Calculated properties

orthorhombic Mn2FePtNi4 (Pmm2), ε_biax = -3% in the (010) plane by PBEsol => density of states within about 0.2 eV of the Fermi energy 1.163 states/eV per atom, DOS spin polarization near E_F 17.05 %, maximum spin magnetic moment on a single atom 3.042 Bohr magnetons, elastic strain energy 19.47 meV atom⁻¹, direction-averaged in-plane stress σ_ip (positive for tension) -9.753 GPa
L10 PtZn (P4/mmm), -1.2% biaxial strain in the (001) plane by PW91 => density of states within about 0.2 eV of the Fermi energy 0.239 states/eV per atom, avg. Fermi velocity v_F 11.04 10⁵ m/s
monoclinic GePb3C3Sn (Pm), +2% equibiaxial strain in (100), other strain components zero by PBE => density of states within about 0.2 eV of the Fermi energy 0.227 states/eV per atom, elastic strain energy 8.432 meV atom⁻¹, direction-averaged in-plane stress σ_ip (positive for tension) 2.906 GPa
L11 PtCu (R-3m) by WC => density of states within about 0.2 eV of the Fermi energy 0.430 states/eV per atom, avg. Fermi velocity v_F 7.367 10⁵ m/s
β-Ti by revTPSS => density of states within about 0.2 eV of the Fermi energy 2.159 states/eV per atom, avg. Fermi velocity v_F 3.096 10⁵ m/s
trigonal AlB2P2As (P3m1) by PBE => density of states within about 0.2 eV of the Fermi energy 0.224 states/eV per atom
TaVWN3 (Amm2) by PBEsol => density of states within about 0.2 eV of the Fermi energy 0.399 states/eV per atom
trigonal Ag2CdTiO4 (P-3m1) by revPBE => density of states within about 0.2 eV of the Fermi energy 0.850 states/eV per atom
orthorhombic LaPdGa2 (Cmmm) by PBE => density of states within about 0.2 eV of the Fermi energy 0.628 states/eV per atom
tetragonal GeV2Te4 (I-4m2), constrained to the GeSb2Te4 lattice by PBE => density of states within about 0.2 eV of the Fermi energy 0.617 states/eV per atom, DOS spin polarization near E_F 98.09 %, maximum spin magnetic moment on a single atom 2.778 Bohr magnetons
CsCl-type CoAl, +1.5% [111] uniaxial strain by PBEsol => density of states within about 0.2 eV of the Fermi energy 0.432 states/eV per atom, avg. Fermi velocity v_F 3.173 10⁵ m/s, elastic strain energy 2.707 meV atom⁻¹, uniaxial stress (tension positive) 5.124 GPa
Cu (Fm-3m) by SCAN => density of states within about 0.2 eV of the Fermi energy 0.285 states/eV per atom, avg. Fermi velocity v_F 11.44 10⁵ m/s
NbWCrSi6 (I4mm) by PBE => density of states within about 0.2 eV of the Fermi energy 0.247 states/eV per atom
tetragonal MgCu6Zn (P4/mmm), ε_biax = +0.8% in the (110) plane by r2SCAN => density of states within about 0.2 eV of the Fermi energy 0.285 states/eV per atom, elastic strain energy 0.925 meV atom⁻¹, direction-averaged in-plane stress σ_ip (positive for tension) 1.749 GPa
orthorhombic Sn2GePb (Pmm2), under +3.6% shear between [010] and [001] by PBE+D3(BJ) => density of states within about 0.2 eV of the Fermi energy 0.139 states/eV per atom
TiCu (P3m1) by AM05 => density of states within about 0.2 eV of the Fermi energy 0.937 states/eV per atom
trigonal CuGeAl2Se5 (P3m1) by LDA => density of states within about 0.2 eV of the Fermi energy 0.394 states/eV per atom
hexagonal ThRu3Si2 (P6/mmm), ε_biax = +2% in the (11-20) plane by PBEsol => density of states within about 0.2 eV of the Fermi energy 0.723 states/eV per atom, direction-averaged in-plane stress σ_ip (positive for tension) 6.779 GPa
Ni2MnGa (Fm-3m) by PBEsol => density of states within about 0.2 eV of the Fermi energy 0.679 states/eV per atom, avg. Fermi velocity v_F 4.213 10⁵ m/s, DOS spin polarization near E_F -30.83 %, maximum spin magnetic moment on a single atom 3.190 Bohr magnetons; vs lab value: ordered moment 2.27 μB (for Mn, 230 K, Mn on Mn site)
rhombohedral NaMoSO (R3m) by PBEsol => density of states within about 0.2 eV of the Fermi energy 0.397 states/eV per atom, avg. Fermi velocity v_F 4.482 10⁵ m/s, polycrystalline shear modulus in the Voigt-Reuss-Hill approximation 55.99 GPa, E_VRH 141.9 GPa, C11 216.2 GPa, C12 50.20 GPa
tetragonal TlGaBi2 (P4/mmm) by PBEsol => density of states within about 0.2 eV of the Fermi energy 0.513 states/eV per atom
orthorhombic CsGaOSe (Pmm2), pressure: 0.5 GPa by LDA => density of states within about 0.2 eV of the Fermi energy 0.242 states/eV per atom, avg. Fermi velocity v_F 3.484 10⁵ m/s
hexagonal TiMoN2 (P6_3/mmc), ε_biax = -3% in the (0001) plane by PBEsol => density of states within about 0.2 eV of the Fermi energy 0.559 states/eV per atom
orthorhombic HfTa3Si4 (Pmm2) by SCAN => density of states within about 0.2 eV of the Fermi energy 0.400 states/eV per atom
face-centered cubic Co, +2.4% equibiaxial strain in (001), other strain components zero by PBEsol => density of states within about 0.2 eV of the Fermi energy 1.205 states/eV per atom, avg. Fermi velocity v_F 3.650 10⁵ m/s, DOS spin polarization near E_F -74.36 %, maximum spin magnetic moment on a single atom 1.672 Bohr magnetons, elastic strain energy 17.79 meV atom⁻¹, direction-averaged in-plane stress σ_ip (positive for tension) 11.05 GPa; vs lab value: Co (cubic close-packed (fcc), nanocrystalline, Fm-3m): ordered moment 1.8 μB (film, 21.6 nm, for Co, 300 K, SQUID magnetometry)
trigonal YMoSe3 (P3m1) by r2SCAN => density of states within about 0.2 eV of the Fermi energy 0.449 states/eV per atom, DOS spin polarization near E_F -27.05 %, maximum spin magnetic moment on a single atom 1.732 Bohr magnetons
cubic SrNbO3 by PBE => density of states within about 0.2 eV of the Fermi energy 0.250 states/eV per atom
CuW2O6 (Fm-3m) by PBEsol => density of states within about 0.2 eV of the Fermi energy 0.164 states/eV per atom
rhombohedral InBAs2 (R3m) by AM05 => density of states within about 0.2 eV of the Fermi energy 0.118 states/eV per atom
orthorhombic Ca2CuO3 (Immm) by PBEsol => density of states within about 0.2 eV of the Fermi energy 0.117 states/eV per atom
trigonal Ge2Al2Te5 (P-3m1), ε_biax = +2.4% in the (0001) plane by PW91 (remark: doubtful) => density of states within about 0.2 eV of the Fermi energy 0.113 states/eV per atom
AlZn (P4/mmm) by PBE => density of states within about 0.2 eV of the Fermi energy 0.392 states/eV per atom, avg. Fermi velocity v_F 13.84 10⁵ m/s